wurtzite InN in P63mc
functional: B3LYP
theoretical minimum direct energy gap: 1.117 eV
experiment: band gap 0.7 eV (wurtzite, 298 K, approximate)

Bi2Sb2Se3Te3 in Cm, +3% (001) biaxial strain, out-of-plane dimension fixed
functional: PBE+D3(BJ)
theoretical minimum direct energy gap: 0.149 eV

SrSnS3 in R3m
functional: GLLB-SC
theoretical minimum direct energy gap: 1.046 eV

Pb2ZrSnO6 in P4mm
functional: rVV10
theoretical minimum direct energy gap: 2.390 eV

NaCuSe in P4/nmm, +2% uniaxial strain along [110]
functional: r2SCAN meta-GGA
theoretical minimum direct energy gap: 0.541 eV

MgCd4Se2Te3 in I-4m2, ε_[110] = +1.5%, uniaxial
functional: DFT (PBEsol)
theoretical minimum direct energy gap: 0.688 eV

ordered Ge0.5Si0.5C in R3m, (11-20)-plane biaxial strain: -1%
functional: GFN1-xTB (tight binding)
theoretical minimum direct energy gap: 3.021 eV

LaLuAl2O6 in R32
functional: mBJ
theoretical minimum direct energy gap: 5.182 eV

YLiS2O8 in Amm2
functional: DFT (PBEsol)
theoretical minimum direct energy gap: 5.225 eV

zirconium disulfide in P21/c, uniaxial [001] strain of +1.5%, laterally clamped
functional: HSE06@PBE
theoretical minimum direct energy gap: 1.895 eV

SnSi4C5 in P3m1
functional: GW (G0W0 from PBE)
theoretical minimum direct energy gap: 3.039 eV

Sb4STe5 in Pm, +3% uniaxial strain along [001], other dimensions held
functional: PBE0
theoretical minimum direct energy gap: 1.231 eV

zirconium germanate in P2/c
functional: DFT (PBE)
theoretical minimum direct energy gap: 3.416 eV

hexagonal diamond Si in P63/mmc, +1% biaxial strain in the (10-10) plane
functional: HSE06@PBE
theoretical minimum direct energy gap: 1.587 eV
experiment: unstrained Si (phase not stated): smallest direct gap 3.4 eV (4 K)

Cu2GaAlO4 in P-3m1
functional: HSE06 hybrid DFT
theoretical minimum direct energy gap: 3.982 eV

HfTiO4 in P-4m2
functional: GW (G0W0 from LDA)
theoretical minimum direct energy gap: 4.038 eV

bismuth tantalate in Cmmm
functional: optB86b-vdW
theoretical minimum direct energy gap: 1.810 eV
experiment: BiTaO4 (P-1): band gap 3.06 eV (powder, UV-vis diffuse reflectance)

CaZn3O4 in P3m1
functional: HSE06@PBE
theoretical minimum direct energy gap: 2.853 eV

cadmium iodide, 2D form
functional: DFT (PBE)
theoretical minimum direct energy gap: 2.730 eV

ordered Zr0.25Ti0.75O2 in P2
functional: HSEsol
theoretical minimum direct energy gap: 4.253 eV

Na2KBiF6 in Fm-3m
functional: PW91
theoretical minimum direct energy gap: 3.794 eV

ordered Ge0.0625Si0.9375 in Amm2
functional: PBE0@PBE
theoretical minimum direct energy gap: 1.880 eV

ordered Ga0.25In0.75N in Pm
functional: r2SCAN meta-GGA
theoretical minimum direct energy gap: 0.220 eV

rutile germania in P42/mnm, +2% (100) biaxial strain, out-of-plane dimension fixed
functional: RPBE+D3
theoretical minimum direct energy gap: 0.579 eV
experiment: unstrained GeO2 (rutile, P42/mnm): band gap 4.6 eV (single crystal, spectroscopic ellipsometry)